Calculated properties

Measurements on unstrained MnO2 (P42/mnm) find a volume of 9.24 Å³/atom (diffraction). MACE-MPA-0 (machine-learned potential) predicts that β-manganese dioxide (space group P42/mnm) (biaxially strained by -0.5% in the (100) plane) has a cell volume per atom of 9.7 Å^3/atom. PBE+U gives orthorhombic V4Ni2O9F3 (space group Amm2) an enthalpy of formation of -2.29 eV/atom. PBE+U gives tetragonal TiSiO4 (titanium orthosilicate) (space group I-4) a computed energy band gap of 4.32 eV. In experiments on Ni3Si (Pm-3m), the formation enthalpy is -149.1 kJ/mol (298 K). DFT-PBE predicts that L12 trinickel silicide (remark: doubtful: it includes the strain energy of another functional's geometry) has an enthalpy of formation of -0.44 eV/atom.